ZnSiN2 in P3m1 was studied in PBE+D3(BJ), where its electron effective mass equals 0.23 m₀.

Within PBEsol, CaZrPd2Pb in Cmmm is found to have a largest Pb–ligand distance in the first coordination shell of 3.529 Å.

Within SevenNet-l3i5 (machine-learned potential), MgAg in R-3m (-4.5% biaxial strain in the (0001) plane) is found to have a strain-induced change in total energy of 22.01 meV/atom and a mean in-plane stress (negative in compression) of -4.530 GPa.

As measured, LiI (Fm-3m) at ambient pressure has a = 6.012 Å (300 K). As measured, LiI (NaCl structure, Fm-3m) at ambient pressure has a density of 4.115 g/cm³. Within PBE, LiI in Fm-3m (P = 1 GPa) is found to have a lattice constant a of 5.931 Å, a theoretical density of 4.261 g/cm³, an average distance from each atom to its closest neighbor of 2.965 Å, a minimum first-shell coordination distance d_min of I of 2.965 Å, a largest I–ligand distance in the first coordination shell of 2.965 Å and a relative volume variation of -4.417 %.